Calculated properties

According to HISS+SOC, BaCaAs2 in P-6m2 has an average electron effective mass of 0.22 m₀.

According to PBEsol+DMFT, Sb substituting for Ca (SbCa) in cubic calcium manganese fluoride (CaMnF$_6$) in #225 (site fraction 1/4) has a largest long-lived d-shell local moment in the paramagnetic state of 3.927 μB and a largest equal-time local magnetic moment of any d shell of 3.982 μB.

According to r2SCAN, the (010) surface plane of orthorhombic barium strontium iron oxide (BaSr$_2$FeO$_5$) in #71 (d$_{slab}$ = 5.8 Å) has a valence band maximum below the vacuum level of 5.10 eV.

According to WC, a neutral interstitial Cu atom (Cu$_\text{i}$) in monoclinic Li$_4$Sr$_3$Si$_2$N$_6$ in #12 (45-atom supercell, elemental reference states) (remark: doubtful: it includes the strain energy of another functional's geometry) has an E$_{form}$ of 4.18 eV.

At the HSE06 level, Zn substituting for Ge (ZnGe) in rhombohedral germanium(II) telluride (site fraction 1/16) shows a theoretical largest gap near E$_F$ of 0.833 eV and a theoretical energy gap between occupied and unoccupied states of 0.833 eV. Experiment gives undoped GeTe (distorted rock salt, R3m) a band gap of 0.6 eV.

At the HSE06 level, Cd substituting for Cu (CdCu) in cupric molybdate-III (site fraction 1/4) (remark: not the ground state) shows a theoretical largest gap near E$_F$ of 3.004 eV, a theoretical energy gap between occupied and unoccupied states of 3.004 eV, a total magnetic moment per cell of 3 μB and a largest atomic spin magnetic moment of 0.774 μB.

According to r2SCAN, the (10$\bar{1}$0) rhombohedral Mg-La-Zn compound MgLa$_3$Zn$_4$ surface in #166 (d$_{slab}$ = 7.3 Å) has a workfunction of 3.04 eV.

At the r2SCAN+D4 level, the (010) surface plane of monoclinic beryllium zinc sulfide (BeZnS$_2$) in #8 (d$_{slab}$ = 7.2 Å) shows an electron affinity χ of 2.97 eV.

According to HSE06, P substituting for Cd in cinnabar CdTe in P3121 (1 in 12) (remark: doubtful: a missing or small moment may come from starting with too little spin, or none) has a theoretical largest gap near E$_F$ of 0.540 eV, a theoretical energy gap between occupied and unoccupied states of 0.000 eV, a total magnetic moment per cell of 0.000 μB and a largest atomic spin magnetic moment of 0.000 μB. Experiment gives undoped CdTe (phase not stated) a band gap of 1.5 eV (bulk crystal).

At the HSE06 level, the (10$\bar{1}$0) hexagonal baria surface in #194 (d$_{slab}$ = 11.7 Å) shows an electron affinity χ of 0.86 eV. When BaO (Fm-3m) is measured, the electron affinity is 0.6 eV (approximate, oxide cathode, photoemission and absorption thresholds).

At the OFR2 level, Mg3Y2Lu2Co2 in P2/m (remark: doubtful: it includes the strain energy of another functional's geometry) shows a ΔH$_f$ of -0.13 eV/atom.

According to r2SCAN+rVV10, trigonal Sn$_2$S$_3$Te in #156 has a DOS within ~0.4 eV of E$_F$ of 0.199 states/eV per atom.